DFT results

* monoclinic Na3AlTe3 [P21/c]: diffusion Monte Carlo on cohesion (with LDA's fixed nodes) DMC atomization energy per atom 3.02 eV per atom
* orthorhombic Sr3InP3 [Pnma], (100) slab: r²SCAN γ_surf 0.49 J m⁻²
* monoclinic Ag2In2SeS3 [C2]: r²SCAN+rVV10 formation enthalpy -0.54 eV per atom
* orthorhombic Bi2Ga4O9 [Pbam]: HSE theoretical bandgap 4.24 eV [lab value: band gap 2.75 eV (powder)]
* rhombohedral TiTa4 [R-3m]: r²SCAN compression modulus 180 GPa
* shandite Co3Sn2S2, transition: Curie: r²SCAN linear response linear-response mean-field estimate of the Curie point 126 K, Weiss constant θ from linear-response Jij 126 K, magnon band width W_mag (linear-response method) 299 meV
* orthorhombic Co2MnSi [Imm2], (010) slab: r²SCAN γ_surf 1.94 J m⁻²
* orthorhombic CoAlF5 [Immm]: PBE0 volume per atom 11.7 Å³ per atom
* tetragonal Cs2(N3)Cl [P4/mbm], (113) slab: r²SCAN+rVV10 γ_surf 0.29 J m⁻²
* Ti2GaC MAX phase [P63/mmc]: PBEsol+DMFT at 600 K with a fixed double counting, paramagnetic gap in the paramagnetic DMFT spectral function 0.0 eV, effective mass enhancement from dynamical mean-field theory 1.13, Sommerfeld coefficient γ per formula unit from DMFT 3.5 mJ/(mol K²), highest DMFT-calculated instantaneous local moment along the quantization axis 1.55 μ_B, largest screened local moment along one axis from paramagnetic DMFT 0.08 μ_B
* triclinic Sc2VO5 [P1]: HSE theoretical smallest direct gap 2.30 eV, density 4.18 g/cc, decomposition energy ΔEd (compound minus competing phases) 0 meV/atom
* CrB-type nickel monoboride: r²SCAN volume per atom 7.9 Å³ per atom [lab value: volume 8.02 Å³/atom (diffraction)]
* HfNb6Mo2 [C2/m], (223) surface: r²SCAN γ_surf 2.60 J m⁻²
* orthorhombic Sr3Fe2O5 [Immm]: r²SCAN+U theoretical bandgap 1.45 eV
* Mn3Sn [Fm-3m]: r²SCAN formation enthalpy -0.02 eV per atom
* triclinic Fe3Al2Si3 [P-1]: HSE theoretical smallest direct gap 1.16 eV [lab value: band gap 0.18 eV (polycrystal, Arrhenius plot of resistivity)]
* hexagonal Al5C3N [P63/mmc]: diffusion Monte Carlo on cohesion (with LDA's fixed nodes, against r²SCAN) cohesive energy correction ΔE_coh from diffusion quantum Monte Carlo -0.02 eV per atom
* tetragonal aluminium arsenate (AlAsO4) [I-4]: G₀W₀@r²SCAN, before the exciton theoretical QP gap Eg (G₀W₀, no e–h interaction) 8.57 eV
* triclinic ScSe5 [P-1]: r²SCAN compression modulus 18 GPa
* monoclinic Co2P5O16 [P2/c]: PET-OMat corrected by r²SCAN+U thermal expansion anisotropy (α_max − α_min along the cell axes) from 300 K to 1200 K in MD with a DFT-corrected potential 11.5 ppm/K, unsigned secant linear expansion coefficient α from 300 K to 1200 K 10.7 ppm/K
* hexagonal Ir2B3 [P63/mmc]: r²SCAN theoretical bandgap 0.00 eV
* orthorhombic MnPd5H4 [Cmmm]: r²SCAN density 9.80 g/cc, decomposition energy ΔEd (compound minus competing phases) 15 meV/atom, cohesive energy 3.50 eV per atom, density of states at the Fermi energy 0.16 per eV per atom
* monoclinic Mg7Al22O40 [Cm]: HSE theoretical bandgap 4.71 eV
* tetragonal LuCoGa5 [P4/mmm]: r²SCAN shear modulus G 61.1 GPa, Young's modulus 153 GPa